DFT results

Compound, Symmetry, Functional, Volume [Å³/atom], experimental value
NaYbNiWO₆, P2₁, r²SCAN+U, 11.2, "volume 11.19 Å³/atom (300 K, diffraction)"
CoNiPd₄, C2/m, DFT-r2SCAN, 13.9, -
Ba₈Sb₄OF₂, I4/mmm, r²SCAN+rVV10, 34.0, -
Zr₄MoZn₃, P4/mmm, DFT-r2SCAN, 18.5, -